First-principles data

We ran DFT-LDA on AuSb2GaTe5 (P-3m1, #164) (P-3m1 ordering, 33% unlike pairs) and found that its mean density of states in a window of roughly ±0.4 eV centred on EF is 0.439 states/eV per atom.

When CdZnO2 (Pmc21) (+2.25% biaxial strain in the (010) plane) is calculated with GGA-PBEsol, the average volume per atom is 14 Å^3/atom.

When Cd2HgS2Se (P3m1) (at 1 GPa) is calculated with SevenNet-0+D3(BJ) (machine-learned potential), the average volume per atom is 26 Å^3/atom.

We ran PET-OMat-S (machine-learned potential) on rock-salt MgO and found that its average volume per atom is 10 Å^3/atom. Experiment gives it a volume of 9.34 Å³/atom (296 K, diffraction).

When ordered PbS0.75Se0.25 (Imm2, #44) is calculated with DFT-LDA (remark: doubtful), the hole effective mass mh* harmonically averaged over directions is 0.181 m0.

When Pb2HfTiO6 (P4mm, #99) is calculated with rSCAN (remark: doubtful), the CBM effective mass is 1.02 m0.

We ran GFN1-xTB (tight binding) on AgCuHgI4 (P222) (+2.4% biaxial strain in the (100) plane) and found that its average volume per atom is 37 Å^3/atom.

We ran r2SCAN+D3(BJ) on NbMo3C2N2 (P3m1, #156) ((0001)-plane biaxial strain: +2.4%) and found that its mean density of states in a window of roughly ±0.2 eV centred on EF is 0.283 states/eV per atom, its E_strained − E_unstrained is 25.07 meV atom⁻¹ and its mean in-plane stress σ∥ (positive = tensile) is 15.45 GPa.

We ran GGA-PBEsol on ordered Ta0.5Nb0.5S4 (P422, #89) and found that its single-crystal elastic constant C33 is 180.4 GPa and its single-crystal elastic constant C44 is 41.69 GPa.

When GeBi2S2Te2 (I-4m2) is calculated with GGA-PBE, the E_f is -0.1 eV per atom.

When Na2SrSiS4 (P-421m) is calculated with r²SCAN, the E_f is -1.4 eV per atom.

We ran LAK on GaBNSb (R3m, #160) (pressurized to 3 GPa) and found that its mean density of states in a window of roughly ±0.2 eV centred on EF is 0.091 states/eV per atom.

We ran DFT-LDA on MgCdNF (P3m1, #156) (pressurized to 1.5 GPa) (remark: doubtful) and found that its lowest Γ-point phonon frequency excluding acoustic modes (imaginary reported as negative) is 70.98 1/cm.

When ordered Sc0.8In0.2N (R-3m, #166) is calculated with GGA-PBEsol, the average volume per atom is 11 Å^3/atom.

When Sr3FeSn2Sb (Cmce, #64) is calculated with GGA-PBE, the unit cell dimension a is 20.20 Å, the cell parameter along the b axis is 6.934 Å and the lattice parameter c is 13.50 Å.

When CuAlSe2 (Amm2, #38) is calculated with PW91, the mean density of states in a window of roughly ±0.2 eV centred on EF is 0.200 states/eV per atom and the average electron speed at the Fermi level is 8.432 10⁵ m/s.